## Au4GeP10 in R3m
r²SCAN results
volume per atom: 19.0 Å^3/atom

## YPtGeSi in Cmcm
r²SCAN results
volume per atom: 18.8 Å^3/atom

## CsCo2AsBr8 in R-3
r²SCAN+U+rVV10 results
volume per atom: 30.4 Å^3/atom

## Cs5PtAu2 in Pbam
r²SCAN results
volume per atom: 45.4 Å^3/atom

## CsErGeSe3 in P21/m
r²SCAN+rVV10 results
volume per atom: 31.6 Å^3/atom

## AuInSe2 in C2
r²SCAN+rVV10 results
volume per atom: 26.3 Å^3/atom

## SnSb4Te7 in P-3m1
r²SCAN+rVV10 results
volume per atom: 32.6 Å^3/atom

## Ba6Ca5 in Immm
r²SCAN results
volume per atom: 56.8 Å^3/atom

## Sc4RuCu3 in P4/mmm
r²SCAN results
volume per atom: 16.8 Å^3/atom

## NiSe2Cl in C2/m
r²SCAN+rVV10 results
volume per atom: 19.9 Å^3/atom

## ScTi2Co9 in R-3m
r²SCAN results
volume per atom: 12.6 Å^3/atom

## RbLi2AcI6 in R-3
r²SCAN+rVV10 results
volume per atom: 44.9 Å^3/atom

## AgCoCr4Se8 in F-43m
r²SCAN results
volume per atom: 21.0 Å^3/atom

## β-K2SO4-type Rb2ZnBr4
r²SCAN+rVV10 results
volume per atom: 34.0 Å^3/atom
experiment: Rb2ZnBr4 (Pna21): volume = 35.64 Å³/atom (diffraction)

## Li3Mg5PbBi3 in R3m
r²SCAN+rVV10 results
volume per atom: 25.9 Å^3/atom

## Fe3Pd4Cu in P4/mmm
r²SCAN results
volume per atom: 13.6 Å^3/atom

## MnRhPt2 in P4/mmm
r²SCAN results
volume per atom: 14.5 Å^3/atom

## (CH6N3)(BF4) in R3m
r²SCAN+rVV10 results
volume per atom: 8.6 Å^3/atom
experiment: volume = 9.73 Å³/atom (diffraction)

## K2CdCl4 in Pbam
r²SCAN+rVV10 results
volume per atom: 27.6 Å^3/atom

## Ca3GeCl8 in R-3m
r²SCAN+rVV10 results
volume per atom: 26.8 Å^3/atom

## MnSc3Se6 in R3
r²SCAN results
volume per atom: 23.5 Å^3/atom

## NaPbMnO4 in Imma
r²SCAN+U results
volume per atom: 13.4 Å^3/atom

## LaCu2Ga in P6_3/mmc
r²SCAN results
volume per atom: 19.5 Å^3/atom

## Y3In3TiTe8 in R-3m
r²SCAN+rVV10 results
volume per atom: 33.1 Å^3/atom